Computed values

CdZn4Te5 [I-4, no. 82]
functional: HSE06 hybrid DFT
E_form: -0.61 eV/atom

YLuSb2O8 [C2, no. 5]
functional: r2SCAN meta-GGA
E_form: -2.58 eV/atom

Sn4S6SeTe [R3m, no. 160]
functional: PET-OMat-S (machine-learned potential)
E_form: -0.33 eV/atom

CuInS2 [Pna21, no. 33]
functional: DFT (PBEsol)
E_form: -0.51 eV/atom
measured: CuInS2 (I-42d): formation enthalpy -222 kJ/mol, or -0.574 eV per atom (give or take 0.034, from 902 to 1,110 K, by Knudsen-cell mass spectrometry)

Y3CuAl3Ge2 [P-62m]
functional: HSE06 hybrid DFT
remark: doubtful: it includes the strain energy of another functional's geometry
E_form: -0.75 eV/atom

Na6H2ClF3 [Cm]
functional: HSE06 hybrid DFT
E_form: -1.76 eV/atom

In5N3P2 [R3m, no. 160]
functional: r²SCAN+D3(BJ)-ATM
E_form: -0.05 eV/atom

Zr2TiN [P63/mmc]
functional: r²SCAN+D3(BJ)
E_form: -0.96 eV/atom

In7P6As [R3m, no. 160]
functional: PET-OMAD-S (machine-learned potential)
E_form: -0.20 eV/atom

SnAs [I4mm, no. 107]
functional: r²SCAN+rVV10
remark: doubtful: it includes the strain energy of another functional's geometry
E_form: -0.09 eV/atom

Cr23C6 [Fm-3m, no. 225]
functional: MS-B86bl
E_form: 0.06 eV/atom
measured: formation enthalpy -289.9 kJ/mol (298 K, adiabatic oxygen combustion calorimetry)

Rb2PdSSe [Cm, no. 8]
functional: MACE-MPA-0+D3(BJ) (machine-learned potential)
E_form: -0.95 eV/atom

Zr3RhGa5 [P-62m]
functional: HSE06 hybrid DFT
remark: doubtful: it includes the strain energy of another functional's geometry
E_form: -0.80 eV/atom

ZrTi2Re8Al [P3m1]
functional: DFT-LDA
remark: doubtful: it includes the strain energy of another functional's geometry
E_form: -0.16 eV/atom

AgCu5 [Cmmm, no. 65]
functional: HSE06 hybrid DFT
remark: doubtful: it includes the strain energy of another functional's geometry
E_form: 0.06 eV/atom

Pt5Ag [Cmmm, no. 65]
functional: PET-OMAD-S (machine-learned potential)
E_form: 0.02 eV/atom

K2LiInAs2 [Cmce, no. 64]
functional: DFT (PBEsol)
E_form: -0.57 eV/atom

BaGe3TeSe3 [Cm, no. 8]
functional: PET-OMat-S (machine-learned potential)
E_form: -0.56 eV/atom

RhSb3Se6S2 [C2/m, no. 12]
functional: HSE06+D3(BJ)
remark: doubtful: it includes the strain energy of another functional's geometry
E_form: -0.29 eV/atom

Sr2CaIn4O9 [R32, no. 155]
functional: HSE06 hybrid DFT
E_form: -2.07 eV/atom

A15 Cr3Pt [Pm-3n]
functional: HSE06 hybrid DFT
remark: doubtful: it includes the strain energy of another functional's geometry
E_form: 0.94 eV/atom

Ca8Mg2In [Imm2]
functional: DFT (PBEsol)
E_form: -0.11 eV/atom

Cu2HfTe3 [C2/m, no. 12]
functional: r2SCAN meta-GGA
remark: doubtful: it includes the strain energy of another functional's geometry
E_form: -0.55 eV/atom

AgAuLiPO4 [I-4, no. 82]
functional: r²SCAN+D4
E_form: -1.56 eV/atom

Ni2Cu13 [P-1, no. 2]
functional: PET-OMat-S (machine-learned potential)
E_form: 0.00 eV/atom

NbMo3S4Se4 [Cm], sheet, 1 layer
functional: rVV10
E_form: -0.73 eV/atom

RuIr2Si2 [P-3m1]
functional: DFT (PBEsol)
E_form: -0.57 eV/atom

Sn3Si11C2 [P3m1, no. 156]
functional: revTPSS
remark: doubtful: it includes the strain energy of another functional's geometry
E_form: 0.33 eV/atom

Ti2MoWAg6Al6 [Fmmm]
functional: r2SCAN meta-GGA
remark: doubtful: it includes the strain energy of another functional's geometry
E_form: 0.17 eV/atom

TaMo2 [Fd-3m]
functional: BLYP
remark: doubtful: it includes the strain energy of another functional's geometry
E_form: 0.08 eV/atom

Mg7ZnSeTe7 [Pmm2]
functional: r²SCAN+D3(BJ)-ATM
E_form: -1.01 eV/atom

TcP3 [Pnma]
functional: r²SCAN+SOC
remark: doubtful: it includes the strain energy of another functional's geometry
E_form: -0.52 eV/atom